{"formula": "Zn5S3Se2", "sg": "Cm", "xc": "vdW-DF2", "calculated widest gap near the Fermi level [eV]": 1.666, "calculated gap between filled and empty levels [eV]": 1.666}
{"formula": "AuAg3", "sg": "P63/mmc", "case": "Ga substituting for Au, 1 in 6", "xc": "PBE", "remark": "doubtful", "density of states within about 0.4 eV of the Fermi level [states/eV per atom]": 0.249}
{"formula": "Ga2Al2GeO8", "sg": "C2/m", "xc": "PBE", "mean electron effective mass [m_e]": 0.34}
{"formula": "antiferroelectric orthorhombic lead hafnate", "case": "Sb on the Pb site (4-fold site), substituted fraction x = 1/8", "xc": "r2SCAN+rVV10", "calculated widest gap near the Fermi level [eV]": 2.377, "calculated gap between filled and empty levels [eV]": 0.000, "observed": "undoped PbHfO3 (perovskite, Pbam): band gap = 3.4 eV (optical measurement)"}